Relaxed structures from a DFT study of interstitial Pd in CdS (F-43m)

They can include metastable forms and reference structures, such as a clean host or a free molecule. Learned potentials proposed many of the starting structures, and made any amorphous part.

A periodic cell (Cd64PdS64, charge +1, atomic moments summing to 0.8 μB), relaxed in r2SCAN with forces of up to 0.11 eV/Å left:
129
Lattice="-11.755 0 11.755 0 11.755 11.755 -11.755 11.755 0" pbc="T T T"
Cd -0.04 0.067 0.034
Cd -2.94 2.933 0.007
Cd -5.849 5.847 0.028
Cd -8.782 8.788 0.049
Cd -5.87 2.934 2.937
Cd -0.008 2.93 2.938
Cd -8.809 5.876 2.941
Cd -2.943 5.864 2.933
Cd -11.751 8.815 2.948
Cd -5.875 8.806 2.945
Cd -8.813 11.747 2.95
S -4.408 4.398 4.411
S -7.347 7.341 4.41
S -10.286 10.28 4.41
S -13.228 13.212 4.406
Cd -5.844 0.066 5.837
Cd -0.064 5.821 5.809
Cd -2.94 2.93 5.87
Cd -8.812 2.978 5.853
Cd -11.756 5.885 5.877
Cd -5.881 5.874 5.873
Cd -14.685 8.815 5.883
Cd -8.816 8.813 5.88
Cd -2.975 8.805 5.856
Cd -11.754 11.75 5.878
Cd -5.885 11.75 5.877
Cd -8.816 14.679 5.879
S -7.346 4.404 7.348
S -10.285 7.342 7.347
S -4.415 7.34 7.346
S -13.223 10.28 7.347
S -7.347 10.28 7.347
S -10.287 13.216 7.346
S -16.161 13.222 7.359
S -13.229 16.153 7.35
Cd -8.823 0.212 8.809
Cd -11.78 2.978 8.821
Cd -5.866 2.959 8.812
Cd -14.691 5.876 8.824
Cd -8.818 5.88 8.815
Cd -2.965 5.86 8.802
Cd -11.753 8.813 8.816
Cd -5.885 8.815 8.815
Cd -14.683 11.747 8.819
Cd -8.816 11.749 8.816
Cd -2.98 11.775 8.82
Cd -11.754 14.68 8.815
Cd -5.875 14.684 8.825
Cd -8.785 17.569 8.847
Cd -17.584 8.787 8.851
Cd -0.211 8.846 8.856
S -10.284 4.405 10.286
S -13.222 7.341 10.286
S -7.347 7.341 10.285
S -16.152 10.284 10.295
S -10.285 10.28 10.285
S -4.41 10.278 10.287
S -13.226 13.221 10.283
S -7.346 13.215 10.287
S -19.071 13.251 10.318
S -10.291 16.146 10.294
S -16.161 16.159 10.293
S -13.255 19.061 10.315
Cd -8.817 8.815 11.747
Cd -11.756 11.751 11.747
Cd -8.821 2.96 11.768
Cd -11.759 5.874 11.752
Cd -5.881 5.88 11.751
Cd -14.688 8.807 11.758
Cd -2.96 8.821 11.767
Cd -17.616 11.741 11.772
Cd -5.879 11.753 11.753
Cd -14.69 14.688 11.757
Cd -8.808 14.685 11.757
Cd -11.739 17.611 11.776
S -13.221 4.398 13.224
S -16.156 7.342 13.232
S -10.286 7.34 13.217
S -19.092 10.284 13.236
S -13.232 10.289 13.216
S -7.345 10.278 13.222
S -22.029 13.222 13.228
S -16.16 13.223 13.227
S -10.296 13.23 13.213
S -4.405 13.21 13.227
S -7.346 16.149 13.233
S -19.093 16.16 13.226
S -13.226 16.157 13.228
S -16.16 19.094 13.227
S -10.287 19.096 13.231
S -13.213 22.035 13.212
Cd -8.829 5.861 14.667
Cd -11.775 8.805 14.656
Cd -5.866 8.82 14.673
Cd -14.693 11.757 14.695
Cd -8.813 11.776 14.651
Cd -17.63 14.688 14.697
Cd -11.76 14.689 14.697
Cd -14.689 17.628 14.698
Cd -14.694 23.503 14.694
S -10.312 10.311 16.109
S -19.073 19.062 16.134
S -13.235 7.354 16.152
S -16.17 10.289 16.155
S -19.103 13.221 16.161
S -13.221 13.215 16.166
S -7.364 13.224 16.159
S -22.035 16.151 16.156
S -16.159 16.157 16.162
S -10.296 16.172 16.152
S -13.228 19.105 16.16
S -16.176 22.034 16.175
Cd -8.775 8.851 17.422
Cd -11.757 11.747 17.631
Cd -14.69 14.689 17.628
Cd -17.612 17.611 17.648
S -13.278 10.309 19.075
S -16.173 13.229 19.091
S -10.321 13.275 19.067
S -19.093 16.145 19.097
S -13.235 16.172 19.092
S -22.046 19.028 19.094
S -16.157 19.096 19.101
S -19.083 22.049 19.144
Pd -21.024 20.902 20.122
S -13.229 13.223 22.023
S -16.154 16.149 22.042
S -19.079 19.073 22.064
S -22.001 22.05 22.062

A periodic cell (Cd64PdS64), relaxed in r2SCAN:
129
Lattice="-11.755 0 11.755 0 11.755 11.755 -11.755 11.755 0" pbc="T T T"
Cd -8.812 5.878 2.938
Cd -11.754 8.813 2.941
Cd -5.878 8.813 2.941
Cd -8.811 11.742 2.945
Cd -2.969 5.878 2.964
Cd -11.739 14.645 2.977
S -4.43 4.395 4.428
S -7.345 7.341 4.41
S -10.286 10.278 4.413
S -13.235 13.203 4.429
Cd -8.818 2.937 5.885
Cd -11.749 5.881 5.871
Cd -5.898 5.872 5.897
Cd -14.687 8.821 5.886
Cd -8.81 8.815 5.875
Cd -2.943 8.811 5.873
Cd -11.751 11.751 5.886
Cd -5.878 11.755 5.875
Cd -14.7 14.689 5.887
S -10.283 7.342 7.338
S -4.41 7.341 7.343
S -13.224 10.295 7.346
S -7.343 10.283 7.344
S -10.288 13.239 7.334
S -13.223 16.168 7.334
S -7.372 4.409 7.369
S -16.17 13.216 7.352
Cd -5.885 2.94 8.813
Cd -8.852 5.886 8.848
Cd -2.937 5.878 8.81
Cd -17.627 8.818 8.82
Cd -11.731 8.834 8.795
Cd -5.877 8.812 8.81
Cd 0 8.81 8.81
Cd -2.947 11.738 8.806
Cd -14.699 11.755 8.825
Cd -8.784 11.803 8.786
Cd -11.755 14.708 8.809
S -13.351 7.343 10.191
S -10.273 4.304 10.259
S -7.338 7.337 10.282
S -16.174 10.291 10.289
S -4.412 10.275 10.285
S -10.264 10.375 10.276
S -19.093 13.197 10.273
S -13.234 13.247 10.275
S -7.331 13.237 10.293
S -16.163 16.162 10.276
S -10.281 16.165 10.283
S -13.224 19.097 10.284
Pd -11.56 8.128 11.553
Cd -5.867 5.879 11.748
Cd -8.796 8.817 11.744
Cd -2.991 14.63 11.745
Cd -11.832 5.578 11.768
Cd -17.625 5.884 11.753
Cd -14.694 8.827 11.768
Cd -2.94 8.812 11.754
Cd -17.632 11.748 11.757
Cd -5.89 11.741 11.751
Cd -11.759 11.81 11.761
Cd -20.55 14.642 11.76
Cd -14.699 14.706 11.755
Cd -8.809 14.707 11.755
Cd -11.754 17.634 11.754
Cd -8.814 20.566 11.753
Cd -11.758 23.496 11.755
S -16.164 7.342 13.23
S -19.102 10.276 13.227
S -13.247 10.344 13.239
S -7.346 10.284 13.227
S -22.042 13.202 13.231
S -16.17 13.229 13.217
S -10.271 13.244 13.237
S -4.436 13.193 13.243
S -19.087 16.136 13.202
S -13.223 16.164 13.227
S -7.334 16.167 13.226
S -16.163 19.097 13.227
S -10.284 19.097 13.226
S -13.227 22.031 13.228
S -13.305 4.293 13.295
S -10.204 7.323 13.336
Cd -11.775 8.815 14.671
Cd -5.876 8.822 14.692
Cd -8.823 11.746 14.698
Cd -14.717 11.786 14.715
Cd -17.626 14.686 14.694
Cd -11.753 14.704 14.7
Cd -5.893 14.687 14.704
Cd -20.488 17.565 14.74
Cd -14.692 17.635 14.696
Cd -14.695 23.501 14.701
S -13.235 7.339 16.159
S -16.168 10.283 16.166
S -10.296 10.28 16.16
S -19.102 13.222 16.162
S -13.218 13.228 16.167
S -7.356 13.212 16.173
S -22.043 16.153 16.16
S -16.164 16.155 16.161
S -10.277 16.163 16.167
S -19.085 19.099 16.172
S -13.225 19.1 16.168
S -16.161 22.033 16.171
Cd -11.756 5.887 17.62
Cd -8.826 8.817 17.618
Cd -11.76 11.737 17.618
Cd -20.568 14.696 17.629
Cd -14.698 14.683 17.621
Cd -17.631 17.626 17.63
Cd -17.636 23.504 17.637
S -13.228 10.274 19.098
S -16.163 13.221 19.1
S -10.28 13.187 19.083
S -13.208 16.135 19.085
S -19.099 16.157 19.099
S -22.039 19.096 19.097
S -16.175 19.098 19.088
S -19.104 22.022 19.097
Cd -11.768 14.631 20.538
Cd -14.747 17.559 20.486
Cd -17.632 14.694 20.566
Cd -20.569 17.636 20.566
Cd -20.57 23.493 20.565
S -13.236 13.199 22.04
S -16.162 16.149 22.045
S -19.098 19.096 22.038
S -22.042 22.029 22.04

A periodic cell (Cd64PdS64), relaxed in r2SCAN with forces of up to 0.10 eV/Å left:
129
Lattice="-11.755 0 11.755 0 11.755 11.755 -11.755 11.755 0" pbc="T T T"
Cd -2.943 2.937 0.004
Cd -5.876 5.881 0.009
Cd -2.946 5.879 2.937
Cd -14.686 11.754 2.947
Cd -11.765 14.691 2.949
Cd -5.911 8.826 2.972
S -10.393 10.249 4.341
S -4.392 4.379 4.403
S -7.329 7.263 4.4
S -13.225 13.218 4.418
Pd -8.54 11.155 5.582
Cd -5.852 5.828 5.886
Cd -0.004 5.88 5.877
Cd -8.842 8.59 5.923
Cd -14.686 8.82 5.879
Cd -11.738 11.754 5.889
Cd -14.687 14.679 5.883
S -4.392 7.323 7.331
S -13.229 16.163 7.344
S -7.345 4.386 7.356
S -10.336 7.263 7.408
S -13.22 10.279 7.354
S -7.265 10.286 7.441
S -16.162 13.212 7.351
S -10.305 13.263 7.373
Cd -14.699 5.879 8.824
Cd -11.77 8.826 8.839
Cd -0.005 8.814 8.813
Cd -14.688 11.748 8.815
Cd -8.811 11.769 8.809
Cd -2.946 11.756 8.812
Cd -17.628 14.677 8.824
Cd -11.777 14.717 8.838
Cd -5.884 14.699 8.823
Cd -14.689 17.622 8.818
Cd -8.819 17.634 8.815
Cd -8.804 5.833 8.852
Cd -5.813 8.758 8.852
S -10.3 4.387 10.303
S -13.233 7.342 10.3
S -7.346 7.334 10.286
S -16.156 10.275 10.281
S -10.281 10.286 10.279
S -4.398 10.282 10.294
S -19.106 13.212 10.29
S -13.228 13.217 10.29
S -7.345 13.232 10.297
S -16.162 16.155 10.285
S -10.282 16.163 10.291
S -13.226 19.092 10.285
Cd -8.814 8.823 11.745
Cd -2.946 8.806 11.749
Cd -17.623 11.749 11.743
Cd -11.747 11.752 11.747
Cd -11.76 17.621 11.748
Cd -8.82 20.558 11.737
Cd -11.761 5.875 11.763
Cd -14.707 8.811 11.77
Cd -5.879 11.756 11.751
Cd -0.01 11.751 11.75
Cd -20.572 14.686 11.758
Cd -14.694 14.688 11.753
Cd -8.818 14.69 11.755
Cd -17.631 17.627 11.753
S -13.23 4.402 13.23
S -10.281 7.348 13.214
S -16.18 7.351 13.245
S -19.094 10.266 13.196
S -13.214 10.279 13.213
S -7.343 10.279 13.222
S -22.054 13.227 13.212
S -16.163 13.215 13.22
S -10.286 13.217 13.226
S -4.404 13.21 13.227
S -7.338 16.142 13.219
S -19.11 16.17 13.211
S -13.226 16.154 13.222
S -16.164 19.091 13.222
S -10.274 19.073 13.211
S -13.243 22.032 13.208
Cd -20.575 11.739 14.623
Cd -11.81 20.504 14.619
Cd -8.82 5.882 14.69
Cd -11.751 8.815 14.687
Cd -5.876 8.815 14.692
Cd -14.676 11.756 14.675
Cd -8.815 11.75 14.69
Cd -17.608 14.73 14.661
Cd -11.758 14.685 14.69
Cd -5.874 14.681 14.692
Cd -14.698 17.625 14.689
Cd -8.822 17.593 14.678
S -16.136 10.277 16.146
S -19.099 13.29 16.138
S -13.22 7.342 16.155
S -10.285 10.28 16.162
S -13.226 13.218 16.164
S -7.346 13.214 16.164
S -10.29 16.146 16.166
S -22.05 16.172 16.156
S -16.157 16.166 16.167
S -19.101 19.098 16.16
S -13.232 19.083 16.165
S -16.16 22.032 16.163
Cd -14.682 8.813 17.626
Cd -8.816 8.814 17.631
Cd -17.568 11.773 17.598
Cd -11.756 11.751 17.63
Cd -20.581 14.719 17.637
Cd -14.693 14.696 17.629
Cd -8.816 14.683 17.634
Cd -17.632 17.637 17.633
Cd -11.782 17.598 17.623
Cd -17.63 23.504 17.632
S -13.228 10.283 19.102
S -16.154 13.238 19.103
S -10.289 13.216 19.104
S -13.236 16.149 19.114
S -19.098 16.171 19.107
S -22.043 19.099 19.102
S -16.156 19.1 19.1
S -19.102 22.034 19.102
Cd -11.76 14.686 20.573
Cd -17.63 20.568 20.568
Cd -20.573 23.504 20.571
S -13.232 13.219 22.04
S -16.165 16.162 22.049
S -19.096 19.092 22.035
S -22.047 22.034 22.041

A periodic cell (Cd64PdS64), relaxed in r2SCAN:
129
Lattice="-11.755 0 11.755 0 11.755 11.755 -11.755 11.755 0" pbc="T T T"
Cd -8.813 8.812 0.006
Cd -11.747 11.736 0.013
Cd -5.879 8.818 2.937
Cd -8.818 11.758 2.941
Cd -11.755 14.689 2.945
Cd -11.755 8.809 2.951
Cd -14.693 11.728 2.964
S -4.413 4.417 4.399
S -7.348 7.346 4.405
S -10.283 10.286 4.408
S -13.234 13.233 4.402
Cd -2.941 2.957 5.869
Cd -11.745 5.874 5.878
Cd -5.881 5.882 5.876
Cd -14.686 8.788 5.916
Cd -8.815 8.818 5.875
Cd -2.94 8.815 5.876
Cd -5.882 11.749 5.875
Cd -11.735 11.792 5.852
Cd -8.828 14.684 5.878
S -7.359 4.417 7.344
S -10.287 7.347 7.345
S -4.41 7.344 7.348
S -7.348 10.281 7.348
S -13.217 10.362 7.334
S -16.182 13.254 7.332
S -13.224 16.166 7.347
S -10.284 13.227 7.357
Cd -5.889 2.958 8.817
Cd -8.822 5.89 8.816
Cd -2.94 5.88 8.818
Pd -14.736 8.217 8.819
Cd -17.613 8.797 8.831
Cd -11.769 8.828 8.793
Cd -5.881 8.815 8.818
Cd -20.553 11.734 8.82
Cd -8.825 11.748 8.817
Cd -2.937 11.745 8.82
Cd -14.698 11.827 8.813
Cd -11.75 14.71 8.819
Cd -5.901 14.652 8.81
Cd -8.816 17.639 8.823
Cd -11.754 20.567 8.819
S -10.281 4.395 10.279
S -7.35 7.346 10.29
S -10.291 10.285 10.279
S -4.407 10.276 10.29
S -16.184 10.371 10.295
S -19.115 13.237 10.28
S -7.359 13.201 10.297
S -13.215 13.25 10.3
S -16.167 16.167 10.29
S -10.28 16.166 10.295
S -13.224 19.097 10.29
S -13.13 7.33 10.375
Cd -14.722 8.832 11.737
Cd -8.825 8.825 11.747
Cd -11.693 5.815 11.824
Cd -17.626 5.875 11.756
Cd -5.881 5.883 11.76
Cd -5.879 11.745 11.761
Cd -17.666 11.799 11.782
Cd -11.759 11.751 11.752
Cd -2.927 14.636 11.797
Cd -20.572 14.693 11.758
Cd -14.696 14.712 11.766
Cd -8.818 14.689 11.761
Cd -11.754 17.635 11.762
Cd -14.694 20.566 11.762
S -13.234 4.391 13.235
S -16.165 7.348 13.221
S -10.279 7.353 13.235
S -19.106 10.287 13.23
S -13.235 10.287 13.217
S -7.346 10.273 13.228
S -22.041 13.224 13.227
S -16.158 13.232 13.232
S -10.285 13.212 13.226
S -19.105 16.157 13.227
S -13.221 16.168 13.238
S -7.342 16.152 13.227
S -16.165 19.096 13.233
S -10.284 19.099 13.232
S -13.222 22.027 13.234
S -4.413 13.186 13.254
Cd -14.698 5.89 14.689
Cd -8.828 5.87 14.685
Cd -11.768 8.826 14.686
Cd -14.696 11.749 14.686
Cd -8.816 11.749 14.695
Cd -17.636 14.689 14.689
Cd -11.751 14.689 14.692
Cd -5.879 14.685 14.7
Cd -14.692 17.64 14.706
Cd -8.812 17.627 14.693
Cd -17.625 20.575 14.704
S -19.128 19.102 16.144
S -13.224 7.346 16.161
S -16.164 10.282 16.162
S -10.288 10.277 16.164
S -19.103 13.224 16.165
S -13.217 13.204 16.151
S -7.341 13.205 16.167
S -16.158 16.143 16.157
S -22.041 16.156 16.164
S -10.278 16.151 16.164
S -13.219 19.09 16.175
S -16.153 22.017 16.184
Cd -17.735 17.549 17.546
Cd -11.755 5.882 17.631
Cd -11.754 11.748 17.631
Cd -14.703 14.655 17.609
Cd -8.808 14.684 17.631
Cd -20.57 20.578 17.642
Cd -17.628 23.493 17.638
S -16.267 19.02 19.009
S -13.223 10.277 19.103
S -16.163 13.207 19.102
S -10.26 13.191 19.097
S -19.118 16.137 19.117
S -13.172 16.068 19.066
S -22.038 19.097 19.103
S -19.09 22.023 19.112
Cd -11.717 14.639 20.585
Cd -14.675 17.369 20.583
S -22.035 22.029 22.045
S -13.215 13.2 22.051
S -16.194 16.066 22.089
S -19.1 19.091 22.05

A periodic cell (Cd64PdS64, charge +1, atomic moments summing to 0.8 μB), relaxed in r2SCAN:
129
Lattice="-11.755 0 11.755 0 11.755 11.755 -11.755 11.755 0" pbc="T T T"
Cd -2.914 2.918 0.027
Cd -8.808 8.816 0.009
Pd -6.348 6.124 2.44
Cd -5.842 2.873 2.976
Cd -2.888 5.848 2.989
Cd -14.686 11.745 2.951
Cd -11.751 14.692 2.952
S -4.377 4.37 4.44
S -7.262 7.353 4.406
S -10.277 10.277 4.395
S -13.207 13.203 4.414
Cd -8.791 2.917 5.901
Cd -5.827 5.848 5.935
Cd -11.766 5.88 5.889
Cd -2.918 8.817 5.898
Cd -8.829 8.857 5.893
Cd -17.619 11.745 5.883
Cd -11.746 11.739 5.886
Cd -14.659 14.653 5.911
Cd -8.82 14.695 5.879
Cd -11.748 17.627 5.886
S -10.261 7.339 7.331
S -7.328 10.275 7.344
S -10.278 13.212 7.347
S -7.339 4.403 7.356
S -4.386 7.351 7.364
S -13.216 10.266 7.351
S -16.157 13.203 7.362
S -13.215 16.156 7.354
Cd -11.745 2.936 8.826
Cd -14.672 5.883 8.794
Cd -8.806 5.875 8.827
Cd -11.747 8.802 8.813
Cd -5.868 8.811 8.83
Cd -14.682 11.741 8.82
Cd -8.821 11.733 8.806
Cd -20.571 11.753 8.824
Cd -2.931 11.755 8.826
Cd -17.619 14.69 8.82
Cd -11.761 14.675 8.807
Cd -5.887 14.683 8.799
Cd -14.682 17.626 8.825
S -10.283 4.413 10.289
S -13.23 7.339 10.3
S -7.341 7.343 10.289
S -16.175 10.279 10.288
S -10.284 10.268 10.283
S -4.404 10.284 10.288
S -19.106 13.235 10.279
S -13.222 13.211 10.289
S -7.337 13.2 10.271
S -16.158 16.161 10.287
S -10.3 16.168 10.268
S -13.226 19.108 10.281
Cd -14.665 8.864 11.724
Cd -11.761 11.734 11.745
Cd -17.622 11.794 11.735
Cd -8.901 14.61 11.664
Cd -14.69 14.694 11.749
Cd -11.784 17.623 11.736
Cd -8.812 2.947 11.758
Cd -11.744 5.875 11.766
Cd -8.812 8.81 11.758
Cd -2.94 8.814 11.757
Cd -5.874 11.742 11.761
Cd -23.501 11.754 11.755
Cd -17.627 17.631 11.758
S -13.216 4.405 13.233
S -10.281 7.344 13.229
S -19.125 10.339 13.2
S -13.225 10.275 13.238
S -7.344 10.276 13.226
S -22.047 13.236 13.221
S -16.156 13.23 13.225
S -10.295 13.2 13.228
S -4.394 13.203 13.225
S -7.364 16.043 13.202
S -19.097 16.163 13.227
S -13.224 16.158 13.225
S -16.159 19.097 13.226
S -10.334 19.128 13.198
S -13.23 22.046 13.217
S -16.153 7.365 13.302
Cd -11.743 8.81 14.702
Cd -17.618 9.036 14.702
Cd -8.811 11.741 14.695
Cd -20.59 11.795 14.703
Cd -14.671 11.788 14.689
Cd -17.629 14.7 14.694
Cd -11.77 14.68 14.68
Cd -20.567 17.631 14.697
Cd -14.695 17.631 14.693
Cd -9.022 17.666 14.734
Cd -17.629 20.566 14.695
Cd -11.789 20.592 14.7
S -13.209 7.351 16.183
S -16.116 10.34 16.21
S -10.285 10.284 16.165
S -19.098 13.23 16.168
S -13.212 13.228 16.176
S -7.348 13.201 16.176
S -10.304 16.122 16.194
S -22.038 16.162 16.167
S -16.158 16.161 16.165
S -19.098 19.098 16.165
S -13.221 19.093 16.165
S -16.158 22.03 16.166
Cd -8.815 8.814 17.627
Cd -11.745 11.755 17.64
Cd -14.69 14.7 17.632
Cd -17.629 17.632 17.628
Cd -14.69 20.566 17.631
Cd -17.635 11.79 17.655
S -13.214 10.292 19.112
S -16.147 13.23 19.112
S -10.28 13.222 19.111
S -19.098 16.159 19.099
S -13.212 16.156 19.107
S -22.046 19.109 19.098
S -16.157 19.095 19.101
S -19.112 22.048 19.092
Cd -20.591 17.622 20.536
Cd -17.624 20.597 20.527
Cd -23.503 20.579 20.578
S -13.215 13.223 22.047
S -16.123 16.126 22.015
S -19.13 19.135 21.982
S -22.031 22.036 22.051
Cd -17.574 17.69 23.279

A periodic cell (Cd27PdS27, charge +1, atomic moments summing to 0.8 μB), relaxed in r2SCAN with forces of up to 0.22 eV/Å left:
55
Lattice="-8.8163 0 8.8163 0 8.8163 8.8163 -8.8163 8.8163 0" pbc="T T T"
Cd -2.926 5.82 2.902
Cd -5.838 2.935 2.977
Cd -8.752 5.904 2.953
Cd -11.702 8.806 2.958
S -4.357 4.383 4.427
S -7.287 7.35 4.418
S -10.247 10.274 4.413
Cd -8.708 2.956 5.89
Cd -11.682 5.929 5.868
Cd -5.82 5.855 5.874
Cd -14.655 8.813 5.866
Cd -8.799 8.818 5.871
Cd -11.714 11.734 5.893
Pd -5.443 9.24 6.266
S -4.35 7.345 7.346
S -13.184 10.259 7.343
S -10.25 13.219 7.344
S -7.264 4.404 7.368
S -10.23 7.353 7.362
S -7.332 10.293 7.369
Cd -8.823 5.814 8.79
Cd -14.639 5.92 8.82
Cd -17.523 8.791 8.848
Cd -11.704 8.834 8.813
Cd -14.631 11.735 8.818
Cd -2.93 11.69 8.777
Cd -8.792 11.867 8.889
Cd -11.671 14.694 8.853
Cd -5.89 8.807 9.002
S -10.278 4.354 10.26
S -13.156 7.349 10.283
S -7.355 7.268 10.293
S -16.081 10.272 10.303
S -10.228 10.291 10.291
S -4.362 10.275 10.327
S -13.176 13.225 10.281
S -7.259 13.247 10.314
S -10.222 16.166 10.298
Cd -8.811 2.897 11.706
Cd -14.617 8.809 11.748
Cd -8.777 8.794 11.744
Cd -11.627 11.869 11.726
Cd -14.648 14.686 11.759
S -10.239 7.271 13.178
S -13.111 10.279 13.207
S -7.321 10.254 13.215
S -16.163 13.202 13.175
S -13.19 16.144 13.216
S -10.196 13.239 13.265
Cd -11.463 8.853 14.622
Cd -14.631 11.973 14.679
Cd -17.586 14.674 14.691
S -16.119 16.138 16.141
S -10.158 10.286 16.198
S -13.139 13.265 16.18

A periodic cell (Cd64PdS64, charge +1, atomic moments summing to 0.8 μB), relaxed in r2SCAN with forces of up to 0.15 eV/Å left:
129
Lattice="-11.755 0 11.755 0 11.755 11.755 -11.755 11.755 0" pbc="T T T"
Cd -0.009 2.925 2.925
Cd -2.951 5.851 2.917
Cd -5.908 8.782 2.892
Cd -8.838 11.732 2.917
S -4.404 4.384 4.394
S -7.37 7.311 4.381
S -10.299 10.275 4.394
S -13.224 13.215 4.404
Cd -5.909 5.809 5.842
Cd -8.861 8.782 5.843
Cd -11.769 11.736 5.865
Cd -14.698 14.674 5.871
Cd -11.73 17.611 5.881
Pd -5.449 9.18 6.309
S -7.356 4.386 7.349
S -10.294 7.334 7.344
S -4.407 7.282 7.343
S -13.23 10.275 7.341
S -7.375 10.291 7.31
S -16.165 13.214 7.343
S -10.295 13.22 7.323
S -13.221 16.146 7.335
Cd -14.692 5.887 8.815
Cd -8.84 5.851 8.799
Cd -11.763 8.811 8.804
Cd -20.561 11.746 8.817
Cd -14.699 11.745 8.809
Cd -2.949 11.732 8.802
Cd -17.633 14.676 8.812
Cd -11.761 14.68 8.816
Cd -8.814 17.625 8.818
Cd -8.858 11.837 8.857
Cd -14.633 17.58 8.864
Cd -5.914 8.832 9.01
S -10.295 4.393 10.282
S -7.379 7.3 10.307
S -13.222 7.352 10.286
S -16.166 10.276 10.28
S -10.274 10.277 10.265
S -4.386 10.299 10.331
S -19.099 13.217 10.287
S -13.226 13.206 10.284
S -7.327 13.224 10.29
S -10.29 16.147 10.278
S -16.168 16.153 10.282
S -13.216 19.104 10.29
Cd -8.827 2.925 11.745
Cd -11.766 5.863 11.742
Cd -14.703 8.811 11.745
Cd -17.637 11.739 11.742
Cd -11.759 11.734 11.748
Cd -0.006 11.75 11.746
Cd -14.693 14.686 11.745
Cd -2.937 14.678 11.744
Cd -5.883 17.624 11.749
Cd -8.82 20.558 11.746
Cd -8.829 8.812 11.763
Cd -5.881 11.761 11.79
Cd -8.827 14.685 11.755
Cd -17.625 17.612 11.773
Cd -11.754 17.618 11.754
Cd -14.677 20.555 11.785
S -13.226 4.393 13.213
S -16.161 7.333 13.216
S -10.297 7.336 13.21
S -19.111 10.277 13.211
S -13.238 10.274 13.234
S -7.353 10.272 13.222
S -22.048 13.215 13.215
S -16.178 13.222 13.216
S -10.293 13.203 13.216
S -4.401 13.222 13.229
S -13.23 16.149 13.219
S -7.349 16.145 13.212
S -19.117 16.154 13.213
S -16.166 19.09 13.227
S -10.294 19.092 13.213
S -13.22 22.039 13.227
Cd -14.635 11.841 14.646
Cd -8.822 5.877 14.683
Cd -11.745 8.807 14.683
Cd -8.817 11.747 14.692
Cd -17.639 14.71 14.678
Cd -11.752 14.688 14.682
Cd -5.887 14.679 14.686
Cd -14.693 17.625 14.692
Cd -8.844 17.6 14.664
Cd -17.637 20.563 14.696
Cd -11.766 20.557 14.685
Cd -14.696 23.501 14.697
S -13.201 7.299 16.134
S -16.191 10.286 16.133
S -19.139 13.241 16.124
S -22.046 16.154 16.142
S -10.284 10.27 16.156
S -13.212 13.225 16.186
S -7.35 13.212 16.159
S -10.294 16.146 16.161
S -16.169 16.156 16.157
S -19.108 19.089 16.155
S -13.228 19.091 16.16
S -16.168 22.03 16.159
Cd -14.501 8.836 17.593
Cd -11.711 11.76 17.631
Cd -17.622 11.959 17.623
Cd -20.584 14.709 17.623
Cd -14.676 14.731 17.629
Cd -8.819 14.68 17.623
Cd -17.636 17.631 17.627
Cd -11.76 17.625 17.623
Cd -20.565 20.563 17.628
Cd -14.701 20.563 17.627
Cd -17.635 23.5 17.629
S -13.173 10.299 19.122
S -10.274 13.222 19.111
S -16.133 13.271 19.129
S -19.107 16.157 19.095
S -13.215 16.169 19.112
S -22.034 19.089 19.098
S -16.167 19.092 19.096
S -19.103 22.03 19.097
Cd -17.635 14.73 20.586
Cd -11.764 14.678 20.571
Cd -23.475 20.557 20.586
Cd -17.635 20.563 20.564
S -13.235 13.203 22.027
S -16.151 16.169 22.046
S -19.101 19.092 22.038
S -22.032 22.04 22.044

A periodic cell (Cd27PdS27, charge +1, atomic moments summing to 0.8 μB), relaxed in r2SCAN with forces of up to 0.13 eV/Å left:
55
Lattice="-8.8163 0 8.8163 0 8.8163 8.8163 -8.8163 8.8163 0" pbc="T T T"
Cd -8.814 8.807 0.044
Cd -2.83 2.885 0.102
Cd -5.896 5.919 0.079
Cd -5.849 8.611 2.864
Cd -11.7 8.813 2.93
Cd -2.871 5.828 3.005
S -4.376 4.349 4.407
S -7.37 7.192 4.389
S -10.207 10.235 4.447
Pd -6.878 10.244 4.88
Cd -5.864 5.788 5.883
Cd -11.675 5.921 5.86
Cd -8.891 8.611 5.923
Cd -14.675 8.82 5.885
Cd -2.993 8.837 5.916
Cd -11.728 11.717 5.879
S -7.304 10.284 7.24
S -4.421 7.297 7.326
S -10.282 13.239 7.306
S -7.343 4.35 7.371
S -13.206 10.271 7.361
S -10.277 7.279 7.463
Cd -8.826 11.78 8.747
Cd -2.938 5.866 8.806
Cd -11.741 8.849 8.835
Cd -5.839 8.833 8.756
Cd -14.691 11.717 8.838
Cd -8.751 5.821 8.882
S -7.351 7.43 10.247
S -13.115 7.283 10.301
S -4.383 10.245 10.286
S -10.282 10.329 10.278
S -7.322 13.146 10.257
S -13.258 13.239 10.279
S -10.27 16.107 10.291
S -10.202 4.367 10.373
S -16.126 10.237 10.358
Cd -5.837 6.024 11.686
Cd -11.808 11.78 11.725
Cd -8.849 14.568 11.72
Cd -8.818 8.867 11.756
Cd -5.849 11.716 11.757
Cd -17.537 11.769 11.85
S -10.321 7.429 13.225
S -7.328 10.273 13.24
S -10.315 13.146 13.246
S -16.167 13.444 13.21
S -13.17 16.179 13.245
S -13.327 10.298 13.269
Cd -8.87 6.019 14.728
Cd -8.811 11.716 14.718
Cd -14.529 12.353 14.766
S -10.278 10.244 16.187
S -16.13 16.18 16.207
S -13.03 13.351 16.359
